First-principles data

C54 TiGe2 in Fddd (-3% uniaxial strain along [010]) was studied in DFT-r2SCAN, where its density of states within about 0.2 eV of the Fermi level equals 0.337 states/eV per atom, its energy relative to the unstrained cell equals 11.88 meV/atom and its uniaxial stress, positive in tension equals -8.112 GPa.
orthorhombic Rh₅Pt in Cmmm was studied in DFT-PBEsol, where its density of states within about 0.2 eV of the Fermi level equals 1.406 states/eV per atom, its shear modulus (Hill average) equals 162.8 GPa, its Young's modulus (Hill average) equals 412.4 GPa, its Poisson's ratio (Hill average) equals 0.267, its longitudinal speed of sound in a polycrystal equals 5.988 km/s and its transverse speed of sound in a polycrystal equals 3.376 km/s.
Within DFT-r2SCAN, Ti2Nb2CN in P3m1 is found to have a density of states within about 0.2 eV of the Fermi level of 0.652 states/eV per atom.
LaY2B6 in R-3m (+3% biaxial strain in the (0001) plane) was studied in mBEEF, where its density of states within about 0.2 eV of the Fermi level equals 0.411 states/eV per atom, its energy relative to the unstrained cell equals 13.88 meV/atom and its mean in-plane stress, positive in tension equals 4.856 GPa.
tetragonal Cs₂NaNbOH₅ in I4mm was studied in DFT-r2SCAN (remark: doubtful: the average over energy may be far from the value at the Fermi level itself, and can even change the other way), where its density of states within about 0.2 eV of the Fermi level equals 0.503 states/eV per atom.
Ru2CuAl6 in C2/m (+1.2% uniaxial strain along [100]) was studied in DFT-PBEsol, where its density of states within about 0.2 eV of the Fermi level equals 0.214 states/eV per atom, its energy relative to the unstrained cell equals 1.152 meV/atom and its uniaxial stress, positive in tension equals 2.266 GPa.
Within DFT-PBEsol, PuAl2 in P6/mmm (remark: not the ground state; doubtful) is found to have a density of states within about 0.2 eV of the Fermi level of 1.576 states/eV per atom.
Within optPBE-vdW, tetragonal LaCoAuGa₂ in P4/nmm is found to have a density of states within about 0.2 eV of the Fermi level of 0.862 states/eV per atom.
Within WC, orthorhombic Ti₂NbSb in Ama2 (-0.75% biaxial strain in the (001) plane) is found to have a density of states within about 0.2 eV of the Fermi level of 1.384 states/eV per atom.
Within DFT-r2SCAN, orthorhombic Sc₂MnRh₃ in Cmmm is found to have a density of states within about 0.2 eV of the Fermi level of 0.278 states/eV per atom, a spin polarisation near the Fermi level of 19.81 % and a largest spin moment on one atom of 3.981 μB.
tetragonal Mn₂FePtPd₂ in P4mm (-1.5% uniaxial strain along [110]) was studied in DFT-r2SCAN (remark: not the ground state), where its density of states within about 0.2 eV of the Fermi level equals 0.482 states/eV per atom, its spin polarisation near the Fermi level equals -51.40 %, its largest spin moment on one atom equals 4.116 μB, its energy relative to the unstrained cell equals 1.312 meV/atom and its uniaxial stress, positive in tension equals -1.986 GPa.
Fe3Sn in P63/mmc was studied in DFT-r2SCAN, where its density of states within about 0.2 eV of the Fermi level equals 0.532 states/eV per atom, its spin polarisation near the Fermi level equals -31.49 % and its largest spin moment on one atom equals 2.606 μB. In experiments on Fe3Sn (P63/mmc), the ordered moment is 2.27 μB (D0_19, for Fe, 77 K).
Within DFT-PBEsol, hexagonal Pd₃Co in P6₃/mmc (+1.5% biaxial strain in the (0001) plane, other dimensions held) is found to have a density of states within about 0.2 eV of the Fermi level of 1.439 states/eV per atom, a spin polarisation near the Fermi level of -75.85 %, a largest spin moment on one atom of 2.100 μB, a magnetocrystalline anisotropy (positive for an easy axis) of 0.128 meV/atom, a magnetocrystalline anisotropy per volume (positive for an easy axis) of 1.448 MJ/m³ and an orbital moment of the most magnetic element of 0.131 μB. When Co0.25Pd0.75 (alloy, Fm-3m) is measured, the magnetic anisotropy constant is 0.07 MJ/m³ (perpendicular film anisotropy Ku = MsHk/2, 50 nm sputtered film on MgO seed, nominal composition, approximate). When unstrained Pd3Co (alloy, Fm-3m) is measured, the ordered moment is 2 μB (for Co, neutron diffuse scattering).
Hg2PbSiAs4 in I-42m was studied in optB88-vdW, where its density of states within about 0.2 eV of the Fermi level equals 0.246 states/eV per atom.
monoclinic Mg₂Fe₂Ge₂N in C2/m (+1.5% biaxial strain in the (010) plane, other dimensions held) was studied in DFT-r2SCAN, where its density of states within about 0.2 eV of the Fermi level equals 0.492 states/eV per atom and its mean in-plane stress, positive in tension equals 3.568 GPa.
hexagonal InCoS₂ in P6₃/mmc was studied in DFT-r2SCAN, where its density of states within about 0.2 eV of the Fermi level equals 0.407 states/eV per atom.
Within AM05, orthorhombic V₃B₄ in Immm (+1.5% shear strain between [001] and [010]) is found to have a density of states within about 0.2 eV of the Fermi level of 0.409 states/eV per atom.
orthorhombic ZrSeTe in Immm (at 4.5 GPa) was studied in GAM, where its density of states within about 0.2 eV of the Fermi level equals 0.861 states/eV per atom.
tetragonal BaIn₆Pb₂ in P4/mmm was studied in DFT-HSE06, where its density of states within about 0.2 eV of the Fermi level equals 0.484 states/eV per atom.
Within TM, Sr2Pd3CuBi4 in P-4m2 (-2.4% uniaxial strain along [100], other dimensions held) is found to have a density of states within about 0.2 eV of the Fermi level of 0.451 states/eV per atom.
trigonal Y₃Zn₂Ga in P3̄m1 (+1.6% biaxial strain in the (0001) plane) was studied in AM05, where its density of states within about 0.2 eV of the Fermi level equals 0.904 states/eV per atom.
tetragonal Mg₂RuCu in P4/mmm (+3% biaxial strain in the (110) plane) was studied in DFT (LDA), where its density of states within about 0.2 eV of the Fermi level equals 0.456 states/eV per atom, its mean Fermi velocity equals 4.406 10⁵ m/s, its energy relative to the unstrained cell equals 14.21 meV/atom and its mean in-plane stress, positive in tension equals 5.574 GPa.
cubic Ni₃Si in Pm3̄m (-2% biaxial strain in the (110) plane) was studied in DFT-PBEsol, where its density of states within about 0.2 eV of the Fermi level equals 0.530 states/eV per atom, its mean Fermi velocity equals 1.562 10⁵ m/s, its energy relative to the unstrained cell equals 12.19 meV/atom and its mean in-plane stress, positive in tension equals -9.583 GPa.
φ-AgIn₂ (+1.5% uniaxial strain along [110], other dimensions held) was studied in HSEsol, where its density of states within about 0.2 eV of the Fermi level equals 0.305 states/eV per atom, its energy relative to the unstrained cell equals 1.077 meV/atom and its uniaxial stress, positive in tension equals 0.972 GPa.